[PET-MAD-S 1.6+D3(BJ) (machine-learned potential)] ZnSe (zinc monoselenide) (space group P4/nmm, No. 129), -1.5% biaxial strain in the (001) plane: volume = 22.0 A^3/atom [lab value: unstrained ZnSe (F-43m): volume 22.55 Å³/atom (diffraction)]
[GGA-PBEsol] CoZnO2 (space group P3m1, No. 156): volume = 11.5 A^3/atom
[LDA] zinc-blende mercury(II) selenide (space group F-43m, No. 216), -2.4% biaxial strain in the (111) plane: volume = 27.4 A^3/atom [lab value: unstrained HgSe (F-43m): volume 27.98 Å³/atom (diffraction)]
[PET-OMat-S+D3(BJ) (machine-learned potential)] Cd2AsI (space group R3m, No. 160): volume = 33.0 A^3/atom
[MACE-MPA-0 (machine-learned potential)] Pb2ZnSSe2 (space group I-4m2, No. 119): volume = 32.7 A^3/atom
[CHGNet 0.3.0 (machine-learned potential)] ZrTiSi4 (space group Amm2), at 8 GPa: volume = 14.7 A^3/atom
[MEAM (force field)] Pd2Co3 (space group R-3m, No. 166), +0.8% biaxial strain in the (001) plane: volume = 12.9 A^3/atom
[GGA-PBE] L12 trinickel aluminide: volume = 11.3 A^3/atom
[GFN1-xTB (tight binding)] wurtzite gallium mononitride (space group P6_3mc, No. 186): volume = 13.0 A^3/atom [lab value: volume 11.52 Å³/atom (diffraction)]
[vdW-DF] LaRh2As2 (space group P4/nmm, No. 129), +0.75% biaxial strain in the (001) plane: volume = 20.3 A^3/atom
[r²SCAN] Sn3Si4C5Ge2 (space group Cm, No. 8): volume = 15.2 A^3/atom
[GGA-PBEsol] MoP (space group P-6m2): volume = 14.1 A^3/atom [lab value: volume 14.35 Å³/atom (diffraction)]
[GGA-PBEsol] Sr3HfSnO7 (space group I4mm, No. 107), +2.25% biaxial strain in the (001) plane: volume = 14.8 A^3/atom
[GGA-PBEsol] α-Mg3Bi2 (space group P-3m1): volume = 27.5 A^3/atom
[PBE+D3(BJ)] NbWS3Se (space group C2/m, No. 12), -1.5% biaxial strain in the (100) plane: volume = 18.2 A^3/atom
[GGA-PBE] SrZn2Ge2 (space group I4/mmm), +2% biaxial strain in the (001) plane: volume = 21.5 A^3/atom
[MACE-MPA-0 (machine-learned potential)] ScGaN2 (space group P3m1, No. 156): volume = 13.1 A^3/atom
[r²SCAN+D4] wurtzite aluminum monophosphide: volume = 20.3 A^3/atom
[RPBE] BaAu3Ga4 (space group P4/mmm, No. 123): volume = 23.5 A^3/atom
[GGA-PBEsol] InGa2B2P5 (space group I-4m2, No. 119), +1% biaxial strain in the (001) plane: volume = 17.4 A^3/atom
[GGA-PBEsol] rutile TiO2 (space group P42/mnm), +1% biaxial strain in the (001) plane: volume = 10.5 A^3/atom [lab value: unstrained TiO2 (P42/mnm): volume 10.41 Å³/atom (diffraction)]
[GGA-PBEsol] Sc3InN4 (space group R-3m), +1.6% uniaxial strain along [0001]: volume = 11.7 A^3/atom
[LDA] InGaAsSb (space group R3m): volume = 27.8 A^3/atom
[LDA] w-BN (space group P63mc), +2% uniaxial strain along [1-100]: volume = 5.9 A^3/atom [lab value: unstrained BN (F-43m): volume 5.91 Å³/atom (diffraction)]
[PET-MAD-S 1.6 (machine-learned potential)] WTiO4 (space group Cmmm, No. 65), +3% uniaxial strain along [010]: volume = 11.0 A^3/atom
[GGA-PBE] InGa3Sb4 (space group R3m, No. 160), at 4 GPa: volume = 29.2 A^3/atom
[MACE-MPA-0+D3(BJ) (machine-learned potential)] CdZnSnO4 (space group Pmc2_1, No. 26), at 8 GPa: volume = 11.4 A^3/atom
[GGA-PBEsol] TaNb2C3 (space group Immm, No. 71): volume = 11.0 A^3/atom
[GGA-PBEsol] M'-YTaO4 (space group P2/c), started as Pc: volume = 12.1 A^3/atom [lab value: volume 12.21 Å³/atom (diffraction)]
[GGA-PBE] CuBiO2 (space group P3m1, No. 156): volume = 16.7 A^3/atom
[AM05] Sn2HgSeTe2 (space group P3m1, No. 156): volume = 28.2 A^3/atom
[GGA-PBEsol] VSiC2 (space group P3m1, No. 156): volume = 10.8 A^3/atom